Calculated properties

crystal, symmetry, case, lab value, method, remark, result
BaN2, C2/c, "(010) surface, 4.4 Å film", -, GGA-PBEsol, -, average nearest-neighbor distance 1.704 Å; film thickness measured between the outermost atomic centers 2.853 Å; shortest interatomic distance d_min 1.219 Å
ZrSnS4, "P3m1, no. 156", -, -, PBE+D3(BJ), -, a-axis lattice constant 3.651 Å; c 11.62 Å
InGa3Al2N6, "P3m1, no. 156", "substitutional Se on the N site (site 5 of 6), sublattice concentration 1/18", -, r²SCAN+D3(BJ), -, computed largest eigenvalue gap in the neighborhood of the Fermi level 0.617 eV; computed HOMO-LUMO gap 0.000 eV
zincblende gallium(III) arsenide, -, -, volume = 22.59 Å³/atom (diffraction), GGA-PBE, -, average volume per atom 24 Å³/atom
(0 0 1) rocksalt titanium mononitride surface, "Fm-3m, no. 225", film 19.1 angstroms in thickness, -, LDA (VWN), doubtful: it includes the strain energy of another functional's geometry, surface energy per unit area 1.8 J/m²
Sc2AlGa3N6, "C2/m, no. 12", -, -, SevenNet-l3i5 (machine-learned potential), -, enthalpy of formation -0.9 eV atom⁻¹
(1 1 0) Heusler MnCo2Si surface, "Fm-3m, no. 225", film 7.9 angstroms in thickness, -, GGA-PBEsol, -, average nearest-neighbor distance 2.357 Å; film thickness measured between the outermost atomic centers 6.127 Å; shortest interatomic distance d_min 2.296 Å
half-Heusler LiInSn, "F-43m, no. 216", -, volume = 24.80 Å³/atom (diffraction), GGA-PBEsol, -, average volume per atom 25 Å³/atom
chalcopyrite AgGaS2, I-42d, "neutral S vacancy, 32-atom cell, from the pure elements", -, GGA-PBEsol, doubtful, defect formation energy 2.3 eV
Cu3BiSe2O8Cl, "Pmmn, no. 59", -, -, HSEsol, doubtful, computed largest eigenvalue gap in the neighborhood of the Fermi level 2.985 eV
AlInGa6As8, Pm, -, -, DFT-LDA, -, hole effective mass (harmonic mean over directions) 0.080 mₑ; ΔE_mix vs. R3m InGa3As4 and R3m AlGa3As4 -1.382 meV/atom
(11-20) Al3P2As surface, "P3m1, no. 156", film 3.9 angstroms in thickness, -, GGA-PBEsol, -, conduction band minimum below the vacuum level 3.8 eV
2H-aluminium phosphide, -, -, "AlP (zincblende, F-43m): smallest direct gap = 3.63 eV (at zone centre, extrapolated to 0 K)", DFT-LDA, -, computed Eg (direct) 2.271 eV
GaAlAs2, Cm, "(010) surface, 10.0 Å film", -, HSE06@PBE, -, ionisation energy 5.7 eV
monoclinic zirconium dioxide, -, "substitutional Nb on the Zr site, sublattice concentration 1/8", -, GGA-PBE, -, a-axis lattice constant 5.174 Å; cell parameter along the b axis 5.221 Å; c 5.376 Å; average nearest-neighbor distance at the 7-coordinate dopant site 2.138 Å; volume change per atom -0.852 %
ordered Hf0.25Ti0.75O2, "Immm, no. 71", -, -, r²SCAN, -, a-axis lattice constant 6.050 Å; cell parameter along the b axis 6.561 Å; c 6.613 Å
In2GaSb3, "P3m1, no. 156", "neutral vacant Sb site (next to 3 Ga and 1 In), 24-atom host supercell, chemical potentials taken from the elemental phases", -, GGA-PBEsol, -, defect formation energy 2.3 eV
ScInZr2N4, R3m, "Ga substituting for In, 1 in 4", -, r²SCAN, -, a-axis lattice constant 3.237 Å; c 31.55 Å; average nearest-neighbor distance at the 6-coordinate dopant site 2.241 Å; volume change per atom -1.442 %
(0001) AuAg3 surface, "P6_3/mmc, no. 194", film 7.2 angstroms in thickness, -, GGA-PBE, doubtful, D(E) averaged from about 0.2 eV below to about 0.2 eV above EF 0.476 states/eV per atom
(1 1 0) HfTaC2 surface, "P4/mmm, no. 123", film 4.6 angstroms in thickness, -, BLYP, doubtful: it includes the strain energy of another functional's geometry, surface energy per unit area 1.4 J/m²
Ta3Al5, "Pmmm, no. 47", -, -, GGA-PBEsol, -, D(E) averaged from about 0.4 eV below to about 0.4 eV above EF 0.494 states/eV per atom
(1 0 0) MgZr2TiBi2 surface, "Immm, no. 71", film 4.2 angstroms in thickness, -, GGA-PBE, -, WF 3.6 eV
HgZn2S3, P63mc, "neutral Zn vacancy (site 1 of 2), 36-atom cell, from the pure elements", -, MACE-MPA-0 (machine-learned potential), -, defect formation energy 3.4 eV
(1 0 0) copper germanium telluride surface, "Imm2, no. 44", film 6.4 angstroms in thickness, -, rev-vdW-DF2, -, WF 5.0 eV
Mg2CdZnO4, P3m1, "(11-20) surface, 8.4 Å film", -, HSE, -, ionisation energy 6.7 eV
ordered Sn0.25Si0.75C, "P3m1, no. 156", "substitutional Sb on the Si site (site 2 of 3), sublattice concentration 1/12", -, PET-MAD-S 1.6+D3(BJ) (machine-learned potential), -, substitution energy E_sub 3.1 eV
(11-20) Ge2SiC surface, "R3m, no. 160", film 3.5 angstroms in thickness, -, DFT-LDA, -, surface energy per unit area 0.9 J/m²
pyrochlore-type indium disilicate, -, -, -, DFT-LDA, doubtful: it includes the strain energy of another functional's geometry, enthalpy of formation -2.6 eV atom⁻¹
thallous oxide, "R-3m, no. 166", "isolated sheet, 2 layers thick", -, DFT-LDA, -, computed electronic band gap 0.8 eV
ZrSnSe4, "P2/m, no. 10", "isolated sheet, 1-layer slab", -, PBE+D3(BJ), -, D(E) averaged from about 0.2 eV below to about 0.2 eV above EF 0.214 states/eV per atom
(1 1 1) cubic cadmium(II) fluoride surface, -, film 9.5 angstroms in thickness, bulk CdF2 (Fm-3m): band gap = 8.0 eV (approximate), r²SCAN, -, computed electronic band gap 4.0 eV
ordered Hf0.5Zr0.5PtSe4, -, isolated sheet, -, PBE0@PBE, -, computed electronic band gap 2.2 eV